DFT results

At the r2SCAN meta-GGA level, a (101) slab of iron monoaluminide (P4/mmm) shows a r²SCAN adsorption energy E_ads of molecularly adsorbed H2O of -0.34 eV.
At the band alignment in G0W0 (on r2SCAN's bands) level, the (110) surface of Nd3Au3Bi4 (I-43d) (remark: about 0.3 eV less on a face of like energy; 4f levels left out) shows an E_vac − E_VBM at the G0W0 level of 4.97 eV, an EA (G0W0) of 4.26 eV, an Ev(GaAs) − Ev (G0W0, lowest-energy facet) of -0.77 eV and a limiting band-offset barrier for carriers from GaAs (G₀W₀) of -0.77 eV.
According to r2SCAN+U+rVV10, barium nickel tungstate (Fm-3m) has a computed smallest direct band-gap energy Eg,dir of 3.71 eV. As measured, it has a band gap of 3.2 eV (powder, UV-visible diffuse reflectance).
At the r2SCAN meta-GGA level, Sm2Ir2Cd (Immm) (remark: 4f moments left out) shows a total magnetic moment per atom of 0.00 μB/atom.
According to r2SCAN meta-GGA, a neutral S vacancy in Ca2SnS4 (Pnma) (S-rich) has an energy of formation of 1.92 eV.
At the r2SCAN meta-GGA level, a (010) slab of yttrium fluorosulfide (Cmcm) shows an ionization potential of 5.86 eV.
According to r2SCANh, Ca8In16O31S (R3m) has a total magnetic moment per atom of 0.00 μB/atom.
According to G0W0 with spin-orbit coupling, BiAuO2 (C2/c) has a computed band gap Eg of 2.24 eV.